Simulation summary

We ran r2SCAN+rVV10 on fluorite-type NiSi₂ (+3% uniaxial strain along [110]) and found that its electronic density of states near the Fermi level (within about 0.2 eV) is 0.270 states/eV per atom, its mean Fermi speed is 6.566 10⁵ m/s, its direction-averaged Drude plasma frequency is 5.416 eV, its directionally averaged resistivity–mean free path product is 13.65 10⁻¹⁶ Ω m², its strain energy is 4.949 meV per atom and its uniaxial stress σ (positive in tension) is 4.365 GPa. In the lab, unstrained NiSi2 (Fm-3m) shows a plasma energy of 4.6 eV.
We ran DFT-HSE06 on BaCaSe₆ (Amm2, No. 38) and found that its mh* (harmonic average over directions) is 0.492 m₀.
When Cu2CdGeTe4 (I-42m) is calculated with DFT (LDA), the cell volume per atom is 27.8 Å³/atom.
We ran DFT-PBEsol on SrZrO₃ (C2/m, No. 12) and found that its ε(0) is 13.6. In experiments on SrZrO3 (perovskite, Pnma), the static permittivity is 30 (ceramic).
When TaV5 (Cmmm) (on the lattice of TaW5) is calculated with DFT-HSE06, the calculated VBM–CBM gap is 0.00 eV.
We ran MACE-MPA-0 (machine-learned potential) on MnCoNi₃ (Cm, No. 8) and found that its G_Hill is 86.59 GPa, its Young's modulus (Voigt–Reuss–Hill average) is 221.6 GPa, its maximum zone-centre vibrational frequency of the computational cell is 229.9 cm-1, its alloy formation enthalpy from the I4/m parent compounds MnNi₄ and MnCo₄ is 16.68 meV per atom, its VRH Poisson's ratio is 0.280 and its polycrystalline P-wave velocity is 5.778 km/s.
When HfCuSn (P63mc) (-2% uniaxial strain along [1-100]) is calculated with DFT-r2SCAN, the electronic density of states near the Fermi level (within about 0.2 eV) is 0.366 states/eV per atom, the strain energy is 3.972 meV per atom and the uniaxial stress σ (positive in tension) is -3.508 GPa.
We ran DFT-HSE06 on CsO₃Cl (R3m, No. 160) and found that its calculated VBM–CBM gap is 7.31 eV.
When Mg₃P₂ (P-3m1, No. 164) is calculated with BEEF-vdW, the cell volume per atom is 19.6 Å³/atom. In the lab, Mg3P2 (Pn-3m) shows a volume of 20.75 Å³/atom (diffraction).
We ran DFT-HSE06 on CrFeCoGaC (Pmmm, No. 47) (remark: doubtful) and found that its alloy formation enthalpy from the P4/mmm parent compounds CrCo₂GaC and CrFe₂GaC is -7.610 meV per atom.
When Cd₃Mg₃S₄Te₂ (P3m1, No. 156) is calculated with PET-OMat-S (machine-learned potential), the G_Hill is 15.05 GPa, the Young's modulus (Voigt–Reuss–Hill average) is 40.59 GPa, the elastic tensor component C11 is 65.66 GPa, the elastic tensor component C12 is 35.97 GPa, the elastic tensor component C13 is 30.60 GPa and the elastic tensor component C33 is 76.79 GPa.
When TaNbWMo3 (Pm) (on the lattice of TaNbWRu3) is calculated with SG4, the electronic density of states near the Fermi level (within about 0.2 eV) is 0.496 states/eV per atom.
We ran DD-PBE0 on Rb2LiBi (Cmcm) and found that its calculated VBM–CBM gap is 0.98 eV.
We ran HSE12 on SrS₂ (C2/c, No. 15) and found that its calculated smallest direct gap is 2.921 eV.
We ran PET-OMAD-S (machine-learned potential) on K₂HgGeSe₄ (I-42m, No. 121) and found that its min. optical phonon freq. at Γ (imag. as negative) is 36.60 cm-1.
When L12 Ni₃Mn (Pm-3m, No. 221) is calculated with DFT-HSE06, the cell volume per atom is 11.6 Å³/atom. When it is measured, the volume is 11.60 Å³/atom (diffraction).
We ran PET-OMat-S (machine-learned potential) on LuPtP (P-6m2, No. 187) and found that its cell volume per atom is 18.3 Å³/atom.
When YPtPdIn (F-43m, No. 216) is calculated with PET-OMat-S (machine-learned potential) (remark: without LO-TO splitting), the highest phonon wavenumber at q = 0 (without LO–TO splitting) is 167 cm-1.
When Al₂PSb (P3m1, No. 156) is calculated with DFT-r2SCAN, the min. optical phonon freq. at Γ (imag. as negative) is 76.39 cm-1.
When Ti2Si3C5 (P3m1) is calculated with DFT-r2SCAN (remark: without LO-TO splitting), the highest phonon wavenumber at q = 0 (without LO–TO splitting) is 870 cm-1.
We ran DFT-HSE06 on CuInBi (P6₃mc, No. 186) and found that its electronic density of states near the Fermi level (within about 0.2 eV) is 0.355 states/eV per atom.
We ran DFT-PBEsol on Rb₃I₂Cl (Cmcm, No. 63) and found that its B0 is 11 GPa.
When WH (P6₃/mmc, No. 194) (-1.5% biaxial strain in the (0001) plane) is calculated with MACE-MPA-0 (machine-learned potential), the cell volume per atom is 8.8 Å³/atom.
We ran rev-vdW-DF2 on Sc₂BiGaO (P4/mmm, No. 123) (remark: doubtful: it includes the strain energy of another functional's geometry) and found that its alloy formation enthalpy from the Pm-3m parent compounds Sc₃GaO and Bi₃GaO is 37.92 meV per atom.
When hcp Fe (P63/mmc) (+1.5% biaxial strain in the (11-20) plane) is calculated with PET-OMat-S (machine-learned potential), the min. optical phonon freq. at Γ (imag. as negative) is 215.1 cm-1.
We ran DFT-HSE06 on Y₂SnN₂ (I4/mmm, No. 139) and found that its calculated VBM–CBM gap is 0.00 eV.
We ran PET-OMat-S (machine-learned potential) on ZrRu₂In (Fm-3m, No. 225) and found that its cell volume per atom is 17.1 Å³/atom.
We ran MACE-MPA-0 (machine-learned potential) on osbornite (TiN) (+1.2% biaxial strain in the (111) plane) and found that its strain energy is 3.874 meV per atom and its mean in-plane stress (negative in compression) is 5.382 GPa.
When HfFeGa5 (P4/mmm) (-3.6% uniaxial strain along [100], other dimensions held) is calculated with DFT-PBEsol (remark: without LO-TO splitting), the highest phonon wavenumber at q = 0 (without LO–TO splitting) is 342 cm-1.
When Ba₂SH₂ (P-3m1, No. 164) (at 6 GPa) is calculated with DFT-r2SCAN (remark: without LO-TO splitting), the highest phonon wavenumber at q = 0 (without LO–TO splitting) is 859 cm-1.
We ran DFT-PBEsol on CaTi₂Cu₃ (P4/mmm, No. 123) and found that its net spin moment is 0.21 Bohr magnetons per atom.
We ran SevenNet-l3i5 (machine-learned potential) on Cu₂AgNi₃O₆ (C2/m, No. 12) (remark: doubtful: the cell is unstable against strain in DFT) and found that its B0 is 137 GPa.